Simulation summary

Task: estimate the PET-OMat-S (machine-learned potential) result for WCu$_5$ (Amm2, no. 38).
Answer: atomic volume 12.7 Å^3/atom

Q: What does SevenNet-0 (machine-learned potential) give for USn$_3$ (P4/mmm, no. 123) ((110) biaxial strain, ε = +4.5%)?
A: The atomic volume is 26.0 Å^3/atom.
Experimentally, unstrained USn3 (Pm-3m) has a volume of 24.49 Å³/atom (diffraction).

Task: estimate the GGA-PBEsol result for NaCdAsO$_4$ (I$\bar{4}$, no. 82).
Answer: atomic volume 16.6 Å^3/atom
Experimentally, NaCdAsO4 (Pnma) has a volume of 13.66 Å³/atom (293 K, diffraction).

Q: What does DFT-LDA give for Cs2RbCoO6 (Fm-3m) (remark: doubtful: the run may have ended in a false, metastable or unconverged electronic or spin state)?
A: The atomic volume is 17.3 Å^3/atom.

Task: estimate the GGA-PBEsol result for Ga6AlBN4As4 (P1) (+1.5% biaxial strain in the (001) plane).
Answer: atomic volume 15.8 Å^3/atom

Q: What does rev-vdW-DF2 give for VSe$_2$ (vanadium diselenide) (R3m, no. 160) (P = 0.5 GPa)?
A: The atomic volume is 19.6 Å^3/atom.

Q: What does GGA-PBEsol give for C15 NbCr2 (Fd-3m) (at 3 GPa)?
A: The atomic volume is 13.3 Å^3/atom.
When NbCr2 (Fd-3m) at ambient pressure is measured, the volume is 14.13 Å³/atom (diffraction).

Q: What does MS-B86bl give for Cr2PdS6 (P-31m) (at 2 GPa)?
A: The atomic volume is 17.9 Å^3/atom.

Q: What does GGA-PBEsol give for MgHf$_2$Ni$_4$Al (P$\bar{3}$m1, no. 164) ((10$\bar{1}$0) biaxial strain, ε = +1%)?
A: The atomic volume is 14.5 Å^3/atom.

Q: What does PET-OMat-S (machine-learned potential) give for InGe (F$\bar{4}$3m, no. 216)?
A: The atomic volume is 30.6 Å^3/atom.

Q: What does r2SCAN meta-GGA give for AlSiO$_3$ (P$\bar{3}$1m, no. 162)?
A: The atomic volume is 10.7 Å^3/atom.

Q: What does MEAM (force field) give for TiNi2Al (Fm-3m) (-0.8% biaxial strain in the (001) plane)?
A: The atomic volume is 12.2 Å^3/atom.